DFT results

hybrid DFT (HSE06) run on orthorhombic Rb2SnPo2 (Ibam) finished: calculated E_g^dir = 1.394 eV
DFT (r2SCAN) run on orthorhombic ordered Hg0.5Zn0.5Se0.5Te0.5 (Pmn21), [100] axis strained uniaxially by +0.5% (remark: doubtful: the gap is so narrow that the bands may be crossed or inverted) finished: calculated E_g^dir = 0.135 eV
HSE12s run on tetragonal FeInO4 (I41md) finished: calculated E_g^dir = 0.725 eV, max. atomic spin moment m_s = 3.381 μB
evGW0@r2SCAN run on Cs2AlGaC4O12 (P-1) finished: calculated E_g^dir = 7.289 eV
HSE06+D3 run on triclinic niobium pentoxide (P-1), external pressure of 16 GPa finished: calculated E_g^dir = 3.716 eV, hole effective mass (harmonic mean over directions) = 1.020 m_0; vs lab value: Nb2O5 (orthorhombic T-phase, Pbam) at ambient pressure: band gap 3.42 eV (powder, UV-vis spectroscopy)
HSE06+D3 run on tetragonal carbon diselenide (P42/mnm), [110]–[001] shear strain: +0.75% finished: calculated E_g^dir = 3.264 eV, energy difference ΔE with respect to the unstrained lattice = -0.144 meV/atom, shear stress component = 0.010 GPa
HSE12s run on kesterite copper zinc silicon sulfide, lattice fixed to that of Cu2ZnGeS4 finished: calculated E_g^dir = 3.153 eV, hole effective mass (harmonic mean over directions) = 1.326 m_0, G_H = 35.13 GPa, VRH-averaged elastic modulus E = 89.39 GPa, second-order elastic constant C11 = 94.49 GPa, second-order elastic constant C12 = 46.73 GPa; vs lab value: unstrained Cu2ZnSiS4 (wurtz-stannite, Pmn21): smallest direct gap 3.48 eV (single crystal, E parallel to c, extrapolated to 0 K, piezoreflectance)
HSE06+D3(BJ) run on rhombohedral C6H18B3Cl6N3Ge3 (R3c) finished: calculated E_g^dir = 6.175 eV, G_H = 5.08 GPa, VRH-averaged elastic modulus E = 12.98 GPa, second-order elastic constant C11 = 20.50 GPa, second-order elastic constant C12 = 7.80 GPa, second-order elastic constant C13 = 5.11 GPa
r2SCAN+rVV10 run on triclinic C6H12O6Re2S2 (P-1), external pressure of 8 GPa finished: calculated E_g^dir = 1.536 eV
rSCAN run on rhombohedral Ca2AuO2Cl (R-3m), (0001) in-plane biaxial strain of -2% finished: calculated E_g^dir = 3.396 eV
HSE06@PBE run on Ga3Al5As8 (Cm), +2.25% uniaxial strain along [001], other dimensions held finished: calculated E_g^dir = 1.605 eV
DFT (LDA) run on LiSr2AuO4 (P4/mmm), +2% biaxial strain in the (001) plane, other dimensions held finished: calculated E_g^dir = 1.270 eV
DFT (LDA) run on rhombohedral Zn2HfSiO6 (R3) finished: calculated E_g^dir = 3.507 eV
HSEsol run on tetragonal Sr2CaPBi (P4/mmm) finished: calculated E_g^dir = 0.243 eV
AM05 run on Rb2TiBr4I2 (C2/m) finished: calculated E_g^dir = 1.177 eV
HSE06@PBE run on SnZn5Te6 (P3m1) finished: calculated E_g^dir = 1.499 eV